Formula; Space group; Functional; Volume [Å³/atom]; experiment
monoclinic Ag2NiBr6; P21/c; r2SCAN+U+rVV10; 26; -
CsB5O8; P21/c; DFT (r2SCAN); 13; CsB5O8 (Pbca): volume 14.02 Å³/atom (diffraction)
monoclinic dimanganese nitride; C2/m; DFT (r2SCAN); 11; -
Cr2RhIr; Cmmm; DFT (r2SCAN); 14; -
monoclinic C15H16Br2Cl2O4V; P2/c; r2SCAN+rVV10; 11; -
hexagonal HfZrCS; P63mc; DFT (r2SCAN); 15; -
cubic Er3Cu3Sb4; I-43d; DFT (r2SCAN); 21; -
rhombohedral ZrNb3(PO4)6; R3; DFT (r2SCAN); 15; -
orthorhombic CuScSnTeSe2; Cmcm; DFT (r2SCAN); 24; -
cubic K6YbBr8; Fm-3m; r2SCAN+rVV10; 37; -
orthorhombic AgAu2; Pnma; DFT (r2SCAN); 17; -
hexagonal Y2NiRh3; P63/mmc; DFT (r2SCAN); 17; -
cubic potassium antimonide; Fm-3m; r2SCAN+rVV10; 37; volume 38.29 Å³/atom (diffraction)
tetragonal HfCuAl5; P4/mmm; DFT (r2SCAN); 16; -
tetragonal ScGaSn2; P4/mmm; DFT (r2SCAN); 22; -
monoclinic Na9U3Si4O20F2; P2/m; r2SCAN+U; 13; -
tetragonal Ti2V2Rh; I4/mmm; DFT (r2SCAN); 15; -
tetragonal Sr2Pb2HoCu3O8; P4/mmm; r2SCAN+U; 14; -
rhombohedral Sc2PTe2; R-3m; r2SCAN+rVV10; 25; -
CaCu4S3; Cmcm; DFT (r2SCAN); 16; -
Cs2Ca2NpO6; C2/m; r2SCAN+U; 20; -
monoclinic Y4Co2Ga5; P2/m; DFT (r2SCAN); 20; -
tetragonal AgCu2VSe4; P-42m; DFT (r2SCAN); 24; -
K2PuO3; C2/m; r2SCAN+U; 17; -